{"compound": "C₁₈H₂₂CoN₄O₁₆", "space_group": "P-1, triclinic", "method": "DFT-HSE06", "calculated band gap [eV]": 2.50}
{"compound": "Rb₂SrMgBr₆", "space_group": "P2₁/c, monoclinic", "method": "r²SCAN+rVV10", "calculated band gap [eV]": 5.02}
{"compound": "Ca(OH)At", "space_group": "C2/m, monoclinic", "method": "DFT-r2SCAN", "calculated band gap [eV]": 3.18}
{"compound": "Dy4Te3S4", "space_group": "C2/m", "method": "GW (G0W0 from r²SCAN)", "remark": "4f levels left out", "calculated band gap [eV]": 2.47}
{"compound": "C₁₈H₁₄ClNO₃", "space_group": "P2₁, monoclinic", "method": "DFT-HSE06", "calculated band gap [eV]": 4.36}
{"compound": "Sr₃BiFe₂O₉", "space_group": "P-3m1, trigonal", "method": "DFT-HSE06", "calculated band gap [eV]": 0.00}
{"compound": "C₁₆H₁₇ClN₂O₄", "space_group": "P-1, triclinic", "method": "r²SCAN+rVV10", "calculated band gap [eV]": 3.13}
{"compound": "La₂Rh₃Ga", "space_group": "R-3m, rhombohedral", "method": "DFT-r2SCAN", "calculated band gap [eV]": 0.00}
{"compound": "Sr₉Ni₇O₂₁", "space_group": "P1, triclinic", "method": "r²SCAN+U", "calculated band gap [eV]": 1.38}
{"compound": "NaAuH₃", "space_group": "P-1, triclinic", "method": "DFT-HSE06", "calculated band gap [eV]": 2.55}
{"compound": "Ag₄MgO₆", "space_group": "R-3m, rhombohedral", "method": "DFT-HSE06", "calculated band gap [eV]": 1.03}
{"compound": "Rb₄U₃PuO₁₂", "space_group": "C2/m, monoclinic", "method": "r²SCAN+U", "calculated band gap [eV]": 1.42}
{"compound": "YVRh₂Sb₂", "space_group": "Pmn2₁, orthorhombic", "method": "DFT-HSE06", "calculated band gap [eV]": 1.00}
{"compound": "CaLa6Te8", "space_group": "Fm-3m", "method": "DFT-HSE06", "calculated band gap [eV]": 0.00}
{"compound": "LiCu₂AsSe₄", "space_group": "I-42m, tetragonal", "method": "DFT-HSE06", "calculated band gap [eV]": 0.92}
{"compound": "orthorhombic SiP2", "space_group": "Pnma", "method": "DFT-HSE06", "calculated band gap [eV]": 2.01, "expt.": "optical gap = 2.06 eV (5.5 K, A-exciton photoluminescence)"}
{"compound": "Sc₄NbN₅", "space_group": "Immm, orthorhombic", "method": "DFT-HSE06", "calculated band gap [eV]": 0.00}
{"compound": "C₁₄H₁₃Cl₂NO₂S", "space_group": "P-1, triclinic", "method": "r²SCAN+rVV10", "calculated band gap [eV]": 3.71}
{"compound": "Ba2AlV2F11", "space_group": "P32", "method": "DFT-HSE06", "calculated band gap [eV]": 3.81}
{"compound": "AuH₃SI₃", "space_group": "Pc, monoclinic", "method": "r²SCAN+rVV10", "calculated band gap [eV]": 0.00}
{"compound": "NaLi₄Pa₃Se₈", "space_group": "R-3m, rhombohedral", "method": "DFT-r2SCAN", "calculated band gap [eV]": 0.00}
{"compound": "Na3Ni(CO3)(PO4)", "space_group": "P21/m", "method": "DFT-HSE06", "calculated band gap [eV]": 5.63}
{"compound": "TbDyI₆", "space_group": "C2, monoclinic", "method": "DFT-HSE06", "remark": "4f levels left out", "calculated band gap [eV]": 3.51}
{"compound": "Rb₂AgScI₆", "space_group": "Fm-3m, cubic", "method": "DFT-HSE06", "calculated band gap [eV]": 3.14}
{"compound": "K2Mo2O3(O2)4·4H2O", "space_group": "P-1", "method": "DFT-HSE06", "calculated band gap [eV]": 4.06}
{"compound": "Ba₂MnN₃", "space_group": "Cmce, orthorhombic", "method": "DFT-HSE06", "calculated band gap [eV]": 1.35}
{"compound": "C₁₆H₂₀MnN₂O₁₈", "space_group": "P-1, triclinic", "method": "DFT-HSE06", "calculated band gap [eV]": 2.05}
{"compound": "SrIr2Zn3", "space_group": "Cmcm", "method": "DFT-r2SCAN", "calculated band gap [eV]": 0.00}
{"compound": "PaGeS₄", "space_group": "I4₁/amd, tetragonal", "method": "DFT-HSE06", "calculated band gap [eV]": 0.00}
{"compound": "Sn₆TaOF₁₅", "space_group": "Cc, monoclinic", "method": "DFT-HSE06", "calculated band gap [eV]": 4.77}
{"compound": "RaMn₂F₆", "space_group": "P-31m, trigonal", "method": "DFT-HSE06", "calculated band gap [eV]": 4.33}
{"compound": "RbAgMnCl₄", "space_group": "P2₁/m, monoclinic", "method": "DFT-HSE06", "calculated band gap [eV]": 4.42}